Calculated properties

crystal, symmetry, functional, volume [A^3/atom], measured
B24 Cu8 S13, No. 1, r2SCANh, 13, -
Al2 Ni1, No. 189, r2SCAN, 13, -
Cs2 Cu1 Pa1 S4, No. 70, r2SCAN+rVV10, 33, -
LaTaON2, Fmmm, HSE06, 13, -
ThIr2P2, P3121, r2SCAN, 19, -
Be1 Br1 F1, No. 62, r2SCAN+rVV10, 19, -
LaY2C6, C2/m, r2SCAN, 15, -
Ti5FeSb2, I4/mcm, r2SCAN, 17, volume 17.76 Å³/atom (diffraction)
Co3 Ta2 Ti1, No. 166, PBE, 14, -
HgCH3Cl, No. 11, r2SCAN+D4, 16, -
K2CuCrF6, Fm-3m, r2SCAN, 14, -
ordered Rb0.5Li0.5PO3, No. 5, r2SCAN, 15, "Rb0.5Li0.5PO3 (Fdd2): volume 14.33 Å³/atom (296 K, diffraction)"